## YCo₂Ag (space group P4/mmm, #123)
LDA results
ΔE_f: 0.11 eV/atom

## ScAl₄N₅ (space group I4̄m2, #119)
vdW-DF-cx results
volume: 11.3 Å³/atom

## lanthanum nickel borocarbide (LaNi₂B₂C) (space group I4/mmm, #139)
GGA-PBEsol results
ΔE_f: -0.47 eV/atom

## ZrTi2Al2 (space group P4/mbm)
HSE results
volume: 17.7 Å³/atom

## CdHg3STe3 (space group Amm2)
Stillinger-Weber (force field) results
lowest optical phonon frequency at Γ (imaginary shown as negative): 42.08 cm⁻¹

## Si₂CSn (space group Fmm2, #42)
PET-OMAD-S (machine-learned potential) results
volume: 18.5 Å³/atom

## NiMoO3 (space group R-3), -1% biaxial strain in the (0001) plane
PET-OMat-S (machine-learned potential) results
remark: doubtful: it relaxed to a cell whose proportions differ from the given one's by over 8%; without LO-TO splitting
ω_max(Γ): 609 cm⁻¹

## MoPt₃ (space group Pm3̄m, #221), cell parameters taken from CrPt₃
r²SCAN results
electronic density of states near the Fermi level (within about 0.2 eV): 0.696 states/eV per atom
average electron speed at the Fermi level: 4.141 10⁵ m/s
spin polarization ratio near the Fermi energy: 62.98 %
maximum local spin moment: 1.607 Bohr magnetons

## Be2CdZnTe4 (space group P3m1)
HSE results
remark: without LO-TO splitting
ω_max(Γ): 487 cm⁻¹

## Ag₂AsS₃ (space group Imm2, #44), (100) plane strained biaxially by -3%
GGA-PBEsol results
lattice parameter along the a axis: 4.485 Å
cell parameter along the b axis: 11.09 Å
c lattice constant: 4.979 Å
ρ_calc: 5.187 g cm⁻³
avg. NN distance r_NN: 2.329 Å
shortest bond length from As to its first coordination sphere: 2.220 Å

## KVF2Cl2 (space group P4/mmm)
PET-OMat-S (machine-learned potential) results
lowest optical phonon frequency at Γ (imaginary shown as negative): 79.02 cm⁻¹

## Ta₂Sn₂S₇Se (space group P3m1, #156)
r2SCAN+SOC results
remark: doubtful: it includes the strain energy of another functional's geometry
ΔE_f: -0.78 eV/atom

## Y₂ScCu₃O₆ (space group C2/m, #12)
HSE results
volume: 14.4 Å³/atom

## B19 TiAu martensite, (001) plane strained biaxially by +0.5%
r2SCAN+rVV10 results
average electron speed at the Fermi level: 3.636 10⁵ m/s
spin polarization ratio near the Fermi energy: 13.66 %
maximum local spin moment: 0.976 Bohr magnetons
strain-induced change in total energy: 0.668 meV per atom
average in-plane normal stress (+ tensile, − compressive): 1.139 GPa
experimental value: unstrained TiAu (orthorhombic Pmma): ordered moment = 0.15 μB (for Ti, neutron diffraction)

## lead diselenide (PbSe₂) (space group Fd3̄m, #227)
GGA-PBEsol results
ΔE_f: -0.01 eV/atom

## Ca₂Cu₃Sn (space group R3̄m, #166)
GGA-PBEsol results
ΔE_f: -0.23 eV/atom

## La₂CuAgPt₄Zn₄ (space group P2/m, #10)
HSE results
electronic density of states near the Fermi level (within about 0.4 eV): 0.361 states/eV per atom
frequency of the highest optical mode at Γ in the computed cell: 256.4 cm⁻¹
alloy formation enthalpy from the Cccm parent compounds LaAgPt₂Zn₂ and LaCuPt₂Zn₂: 0.805 meV per atom

## Y2InS (space group R-3m), on the lattice of Sc2InS
r²SCAN results
avg. NN distance r_NN: 2.708 Å
mean Y-site bond distance (CN = 3): 2.610 Å

## TaAl (space group P6̄m2, #187)
optB88-vdW results
electronic density of states near the Fermi level (within about 0.2 eV): 0.504 states/eV per atom
average electron speed at the Fermi level: 5.762 10⁵ m/s

## CrIr₃ (space group R3̄m, #166)
LDA results
calculated band gap: 0.00 eV

## La₂SeO₅ (space group Aem2, #39), under 8 GPa pressure
PET-OMAD-S (machine-learned potential) results
volume: 14.9 Å³/atom

## NbRuBi (space group F4̄3m, #216)
LDA results
m_e*: 0.29 m_0

## MgCd₂Hg₂Se₅ (space group I4̄m2, #119), -1.2% strain applied along the [110] axis
GGA-PBEsol results
remark: without LO-TO splitting
ω_max(Γ): 291 cm⁻¹

## strontium dibromide (SrBr₂) (space group Fm3̄m, #225), cell parameters taken from BaBr₂
HSE results
calculated direct band gap: 5.328 eV

## H₂HgNCl (space group Pmma, #51), +1% strain applied along the [010] axis
HSE06+D3 results
calculated direct band gap: 3.977 eV

## TaV₂SiC₄ (space group P3m1, #156), under 4.5 GPa pressure
PET-OMat-S (machine-learned potential) results
lowest optical phonon frequency at Γ (imaginary shown as negative): 58.93 cm⁻¹

## Cu₂GaBS₄ (space group I4̄, #82), +4.5% strain applied along the [100] axis
r²SCAN results
strain-induced change in total energy: 9.218 meV per atom
uniaxial normal stress (compression negative): 4.127 GPa

## BaHfN2 (space group P4/nmm)
GGA-PBEsol results
G_VRH: 42.91 GPa
E_Hill: 114.5 GPa
elastic stiffness constant C11: 175.7 GPa
elastic stiffness constant C12: 128.6 GPa
elastic stiffness constant C13: 78.48 GPa

## CdHgSe₂ (space group P4̄m2, #115)
r²SCAN results
remark: doubtful: two programs disagree under PBEsol
mean κ_lat (T = 300 K): 1.186 W/(m·K)
κ_lat ⊥ c at 300 K: 1.271 W/(m·K)
c-axis κ_lat at 300 K: 1.016 W/(m·K)
orientation-averaged phonon thermal conductivity at 300 K for isotopically pure material: 1.192 W/(m·K)

## CsNaPH (space group P3m1, #156)
MACE-MPA-0 (machine-learned potential) results
remark: without LO-TO splitting
ω_max(Γ): 2025 cm⁻¹

## L12 titanium trialuminide, +1.5% [110]/[001] shear strain
HSEsol results
calculated band gap: 0.00 eV
experimental value: unstrained TiAl3 (phase not stated): band gap = 0 eV (metallic, no gap)

## HfZr2TiO8 (space group Pm)
r²SCAN results
volume: 19.9 Å³/atom